| Crystal | Space group | Case | measured | Functional | Remark | V/N [Å³ per atom] |
|---|---|---|---|---|---|---|
| silicon | I4/mmm | - | Si (Fd-3m): volume = 20.02 Å³/atom (diffraction) | DFT (PBEsol) | - | 14 |
| MgAg$_2$ZrSe$_4$ | I$\bar{4}$ | - | - | PET-OMat-S (machine-learned potential) | - | 28 |
| Fe$_5$BSi$_2$ | I4/mcm | - | - | r2SCAN meta-GGA | - | 10 |
| TiPt$_7$ | Fm$\bar{3}$m | - | - | r2SCAN meta-GGA | - | 15 |
| ZrTaNbReS$_8$ | Cm | - | - | rev-vdW-DF2 | - | 19 |
| NbNi$_2$Al$_3$ | P4/mmm | - | - | AM05 | - | 13 |
| Ti2Ir2Zn | P4/mbm | - | - | r2SCAN meta-GGA | - | 16 |
| Rh$_8$Li$_3$ZnGe$_4$ | I4/mmm | - | - | DFT (PBEsol) | - | 13 |
| ZrNiSi3 | Cmmm | - | - | r²SCAN+rVV10 | - | 15 |
| Ba$_2$Lu$_2$S$_5$ | Ima2 | - | - | DFT (PBEsol) | - | 28 |
| In$_3$GaP$_4$ | R$\bar{3}$m | at 3 GPa | - | r2SCAN meta-GGA | - | 19 |
| AsNS2F6 | C2/m | at 2 GPa | - | r²SCAN+D3(BJ) | - | 14 |
| MgCu$_2$TiTe$_4$ | I$\bar{4}$2m | - | - | r2SCAN meta-GGA | - | 29 |
| TiSSe | I2$_1$2$_1$2$_1$ | uniaxial strain ε = +2% along [010] | - | GFN1-xTB (tight binding) | doubtful: it relaxed to a cell whose proportions differ from the given one's by over 8% | 24 |
| VSi | P213 | - | - | DFT (PBEsol) | - | 13 |
| Ta$_3$Nb$_2$MoC$_6$ | P3m1 | - | - | PET-OMat-S (machine-learned potential) | - | 11 |